r2SCANh run on HfMgLi2O4 (space group I-4m2) finished: mean atomic volume = 9.7 Å3/atom
r2SCAN run on Cu3CsSe2 (space group C2/m) finished: mean atomic volume = 21.7 Å3/atom
r2SCAN run on NiTe (space group R3m) finished: mean atomic volume = 19.1 Å3/atom; vs experiment: NiTe (P63/mmc): volume 18.15 Å³/atom (diffraction)
HSE06+D3 run on Fe2O3 (space group C2/c) finished: mean atomic volume = 10.8 Å3/atom; vs experiment: Fe2O3 (R-3c): volume 10.06 Å³/atom (diffraction)
r2SCAN run on RhEuGe (space group I41md) finished: mean atomic volume = 21.9 Å3/atom
r2SCAN+rVV10 run on MgCl2O8 (space group I-4m2) finished: mean atomic volume = 11.4 Å3/atom; vs experiment: MgCl2O8 (P21/c): volume 12.82 Å³/atom (296 K, diffraction)
PBE+U run on SnNiBa2O6 (space group Fm-3m) finished: mean atomic volume = 14.1 Å3/atom
r2SCAN+rVV10 run on Rb5I4Br (space group I4/m) finished: mean atomic volume = 47.0 Å3/atom